Simulation summary

As measured, bulk LaH2 (Fm-3m) has a band gap of 0 eV (a metal, no gap). With r²SCAN, we obtain for the (110) surface of fluorite-type LaH2 (Fm-3m) (7.9 Å film) a calculated Eg of 0.0 eV.

Calculations on the (110) facet of intermetallic CoAl₇ (P2/m) (9.6 Å film) with LDA yield a calculated Eg of 0.0 eV.